DFT results

| Formula | Symmetry | Case | measured | Method | V/N [Å3/atom] |
|---|---|---|---|---|---|
| FeNi | Pmmn | -1% isotropic strain within the (001) plane | unstrained FeNi (P4/mmm): volume = 11.49 Å³/atom (diffraction) | PET-OMat-S (machine-learned potential) | 11.1 |
| AlCu2GaSe4 | I-4 | - | - | LDA | 21.4 |